Calculated properties

[PET-OMAD-S+D3(BJ) (machine-learned potential)] trigonal Ga2TeSe (P-3m1), +3.6% (0001) biaxial strain: volume = 26.7 Å^3/atom
[DFT-PBEsol] LuScNiO4 (I4mm): volume = 10.7 Å^3/atom
[PET-MAD-S 1.6 (machine-learned potential)] rhombohedral scandium aluminum oxide ScAlO3 (R3c), +0.8% (0001) biaxial strain: volume = 9.9 Å^3/atom; vs observed: unstrained ScAlO3 (Pnma): volume = 9.30 Å³/atom (293 K, diffraction)
[DFT-PBEsol] Ba2RuTaO6 (Fm-3m): volume = 13.0 Å^3/atom
[rev-vdW-DF2] monoclinic Sn3GeO4 (C2/m): volume = 17.5 Å^3/atom
[rigid-ion Morse (force field)] brookite (TiO2): volume = 10.8 Å^3/atom; vs observed: volume = 10.72 Å³/atom (diffraction)
[rigid-ion Morse (force field)] tetragonal barium strontium titanium oxide BaSrTi2O6 (I4mm), +2% (100) biaxial strain (remark: doubtful): volume = 12.8 Å^3/atom
[SCAN] B1 CdSe, uniaxially strained by +2.4% along [111]: volume = 23.2 Å^3/atom; vs observed: unstrained CdSe (P63mc): volume = 28.05 Å³/atom (diffraction)
[DFT-PBE] cubic SrCaHfAlO6 (F-43m): volume = 12.3 Å^3/atom
[PET-OMat-S+D3(BJ) (machine-learned potential)] TiSn2S6 (P-3m1), +2.4% biaxial strain in the (0001) plane: volume = 21.8 Å^3/atom
[PET-OMat-S (machine-learned potential)] rhombohedral Ru-Ni-Co compound Ru2NiCo (R-3m): volume = 12.4 Å^3/atom
[DFT-PBE] Cs4ClBr3 (Cmmm), -1.5% biaxial strain in the (001) plane: volume = 39.9 Å^3/atom
[PET-OMat-S+D3(BJ) (machine-learned potential)] tetragonal BiYO2Te (I4mm), uniaxially strained by +0.8% along [100]: volume = 19.5 Å^3/atom
[DFT-PBEsol] monoclinic GaAlAsP (Pm), uniaxially strained by -4.5% along [010]: volume = 21.0 Å^3/atom
[DFT-PBEsol] WC-type ZrS: volume = 17.3 Å^3/atom; vs observed: ZrS (P4/nmm): volume = 19.88 Å³/atom (diffraction)
[RPBE] Zr2CN (R-3m): volume = 12.8 Å^3/atom